Calculated properties

HSE06@PBE predicts that low quartz (SiO$_2$) has a calculated E$_g$ (direct) of 7.970 eV. In experiments on SiO2 (P42/mnm), the optical gap is 8.75 eV (single crystal, 290 K, optical absorption threshold).
MS2 gives a 2D sheet of GeS an E$_{vac}$ − E$_{VBM}$ of 5.38 eV.
r2SCAN+D3(BJ) gives a 2D sheet of BiSbSeTe$_2$ (R3m) (1-layer) (remark: doubtful) a conduction band minimum below the vacuum level of 4.33 eV.
PBEsol predicts that Al$_3$GaSbAs$_3$ (R3m) has a Vickers hardness H$_V$ from an empirical formula of 5.554 GPa, a polycrystalline longitudinal elastic wave velocity v$_l$ of 5.211 km/s, a v$_t$ (polycrystal) of 2.947 km/s and a Θ$_D$ (elastic) of 336.6 K.
PBEsol gives In3Al4GaAs8 (Amm2) a conduction-band effective mass of 0.07 m_0.
r2SCAN predicts that the point defect V$_{\mathrm{W}}^{×}$ (site 2 of 2) in NbW$_2$Mo$_2$C$_5$ (P3m1) (calculated in a cell of 40 atoms) has an average outward displacement of the defect's nearest neighbors of 0.106 Å and a maximum host-atom displacement Δr$_{max}$ of 0.136 Å.
rSCAN gives HfZr$_3$Sn$_4$S$_{16}$ (P2/m) (remark: doubtful: it includes the strain energy of another functional's geometry) an E$_{mix}$ (ref. ZrSnS$_4$ and HfSnS$_4$, both Imma) of 0.093 meV per atom.
r2SCAN predicts that a (11$\bar{2}$0)-oriented surface of CoNiCu$_2$Al$_6$ (P3m1) (6.1 Å thick) (remark: doubtful) has an electronic density of states near the Fermi level (within about 0.2 eV) of 0.433 states/eV per atom.
PET-OMat-S (machine-learned potential) gives PtCu$_2$ (I4/mmm) a volume of 13.1 Å3/atom.
LDA predicts that a (100)-oriented surface of ZrVNi$_4$ (C2/m) (15.5 Å thick) has an electronic density of states near the Fermi level (within about 0.2 eV) of 0.745 states/eV per atom.
optB88-vdW gives a (11$\bar{2}$0)-oriented surface of CdPbSeTe (P3m1) (6.9 Å thick) an E$_{vac}$ − E$_{VBM}$ of 5.20 eV.
r2SCAN predicts that the (001) surface of AgCuSn (I4/mmm) (18.9 Å film) has a mean nearest-neighbour distance of 2.712 Å, a slab thickness between the outermost nuclei of 16.36 Å and a smallest interatomic separation of 2.674 Å.
LDA gives a 2D sheet of InSbTe$_3$ (remark: doubtful) an E$_{vac}$ − E$_{VBM}$ of 5.35 eV.
PBEsol predicts that Cu$_2$AlN$_2$I (I$\bar{4}$m2) (remark: doubtful: it includes the strain energy of another functional's geometry) has a formation energy per atom of -0.08 eV per atom.
MACE-MPA-0 (machine-learned potential) predicts that ScGa$_3$O$_6$ (R3) has a formation energy per atom of -2.31 eV per atom.
B3LYP predicts that the point defect V$_{\mathrm{Zr}}^{×}$ in Y$_2$Zr$_2$O$_7$ pyrochlore (calculated in a cell of 44 atoms) has a calculated energy separation between the highest filled and lowest empty states of 0.000 eV, a total spin moment per cell of 4 μB and a maximum spin magnetic moment on a single atom of 0.598 μB.
PBE predicts that Cd$_4$Se$_2$STe (Amm2) has a volumetric mass density of 5.242 g/cm^3, a mean nearest-neighbour distance of 2.651 Å, a unit-cell parameter a of 4.413 Å, a cell length b of 8.833 Å, a cell length c of 12.47 Å and an average distance from S to its 4 nearest neighbors of 2.623 Å.
r2SCAN predicts that AgPd2AuSn2 (P-3m1) has an electronic density of states near the Fermi level (within about 0.2 eV) of 0.251 states/eV per atom.
PBE gives Al$_5$Sb$_4$As (I$\bar{4}$) a formation energy per atom of -0.22 eV per atom.
PBEsol predicts that the point defect V$_{\mathrm{I}}^{×}$ (next to 1 Hf) in Cs$_4$HfZrI$_{12}$ (R$\bar{3}$m) (36 atoms per supercell, pure elements as reference) has an E$_f$ of 2.52 eV.
PBEsol predicts that the point defect Cd$_{\mathrm{Al}}^{×}$ in ZnCdGaAl$_3$O$_8$ (R3m) (28 atoms per supercell, pure elements as reference) (remark: doubtful) has an E$_f$ of 7.27 eV.
HSE06@PBE gives a sheet of SnMoO5 (P21/m) (1 layer) a calculated band gap of 4.28 eV.
LDA gives Bi substituting for Te (next to 1 Cd and 3 Zn) in CdZn5S3Te3 (P3m1) (1 in 9) a unit-cell parameter a of 4.014 Å, a cell length c of 20.27 Å, a ⟨d⟩ from the doped site to its 4 NNs of 2.613 Å and a change in average atomic volume of -0.073 %.
PBEsol predicts that the (110) surface of PdIn (Pm-3m) (13.8 Å film) has a work function Φ of 4.62 eV.
PBEsol gives SrCaTi$_2$O$_6$ (I$\bar{4}$2m) a volume of 11.4 Å3/atom.
r2SCAN+D3(BJ) predicts that a neutral Si vacancy (next to 1 C) in GeSiCSn (P3m1) (32-atom cell, from the pure elements) (remark: doubtful: it includes the strain energy of another functional's geometry) has an E$_f$ of 2.99 eV.
PBEsol predicts that wurtzite GaN (P63mc) (under -0.75% of biaxial strain in the (0001) plane) has a unit-cell parameter a of 3.159 Å and a cell length c of 5.207 Å. Measurements on unstrained GaN (wurtzite, P63mc) find a = 3.189, c = 5.186 Å (298 K).
TPSS predicts that the point defect Ta$_{\mathrm{Fe}}^{×}$ in TaFeSb (I$\bar{4}$m2) ((001) biaxial strain ε = -0.5% (indexed on the ordered crystal's axes), 24 atoms per cell, elemental reference states) (remark: doubtful: it includes the strain energy of another functional's geometry) has an E$_f$ of 5.78 eV.
PBEsol gives Ag$_2$PtH$_4$ (I4/mmm) a calculated band gap of 0.00 eV.
PET-OMat-S (machine-learned potential) predicts that Y$_2$ScInN$_4$ (P4mm) has a lowest ω$_{opt}$(Γ) (< 0 if imaginary) of -29.57 1/cm.
r2SCAN predicts that the point defect Sn$_{\mathrm{Ge}}^{×}$ (site 1 of 4) in SnGe$_4$SeTe$_4$ (Cm) (30 atoms per supercell, pure elements as reference) (remark: doubtful: it includes the strain energy of another functional's geometry) has an E$_f$ of -0.35 eV.
PBEsol gives the (001) surface of W2MoSi6 (C222) (13.2 Å film) a mean nearest-neighbour distance of 2.496 Å, a slab thickness between the outermost nuclei of 11.10 Å and a smallest interatomic separation of 2.430 Å.